- trigonal KMnVF6 (space group P312), -2% (0001) biaxial strain: HSE largest atomic spin magnetic moment 4.645 Bohr magnetons, E(ε) − E(0) 4.222 meV/atom, average in-plane stress (tensile positive) -1.915 GPa
- Ca2IrInO6 (space group C2/m), on the lattice of Sr2IrInO6: HSE largest atomic spin magnetic moment 1.267 Bohr magnetons
- Na2CoS2 (space group Ibam): HISS (remark: doubtful: it relaxed to a cell whose proportions differ from the given one's by over 8%) largest atomic spin magnetic moment 2.616 Bohr magnetons
- hexagonal Co3N (space group P6322), +1.6% (10-10) biaxial strain: HSEsol largest atomic spin magnetic moment 1.482 Bohr magnetons
- η-Mn3N2 (space group I4/mmm), FM state: AM05 (remark: doubtful: the result may owe much to the strain of another method's geometry) largest atomic spin magnetic moment 2.947 Bohr magnetons; vs measured: Mn3N2 (I4/mmm): ordered moment 3.4 μB (for Mn, 11 K, neutron powder diffraction)
- rhombohedral NaOsBr6 (space group R-3m), at p = 1 GPa: r²SCAN largest atomic spin magnetic moment 2.045 Bohr magnetons
- rhombohedral VCl3 (space group R-3): r2SCAN+rVV10 largest atomic spin magnetic moment 1.869 Bohr magnetons
- trigonal Cd2NiO3 (space group P-3m1), spin-parallel state: HSE largest atomic spin magnetic moment 1.706 Bohr magnetons